{"formula": "CdPbSSe", "sg": "P6₃mc", "case": "uniaxially strained by -1.5% along [0001]", "xc": "DFT-PBE", "remark": "without LO-TO splitting", "highest optical phonon frequency at Γ [cm^-1]": 207}
{"formula": "ordered Sn₀.₂₅Ge₀.₇₅Se", "sg": "Pm", "xc": "DFT (LDA)", "computed band-gap energy [eV]": 0.5}
{"formula": "Hf3TiS4Se4", "sg": "P3m1", "xc": "DFT-PBE", "remark": "doubtful: it includes the strain energy of another functional's geometry", "formation energy [eV/atom]": -1.4}
{"formula": "Zr₂CaBaO₆", "sg": "I4̄2m", "case": "lattice fixed to that of BaCaTi₂O₆", "xc": "r2SCANh", "computed lowest direct bandgap [eV]": 5.623}
{"formula": "KEuPd5Cu5", "sg": "Cmm2", "xc": "DFT-PBEsol", "average volume per atom [Å³/atom]": 17}
{"formula": "Ti₂SrBaO₆", "sg": "I4mm", "case": "uniaxially strained by +1.5% along [100]", "xc": "DFT-PBEsol", "computed lowest direct bandgap [eV]": 1.798, "measured": "Ti2SrBaO6 (alloy, Pm-3m): smallest direct gap 3.96 eV (film, optical transmittance)"}
{"formula": "SiO₂", "sg": "C2", "xc": "HSE06@PBE", "computed band-gap energy [eV]": 7.5, "measured": "SiO2 (phase not stated): band gap 9.0 eV (indirect)"}
{"formula": "Y3Sc2GaN6", "sg": "Cm", "xc": "DFT-r2SCAN", "mean bond length between the Ga site and its 5 nearest neighbours [angstrom]": 2.207}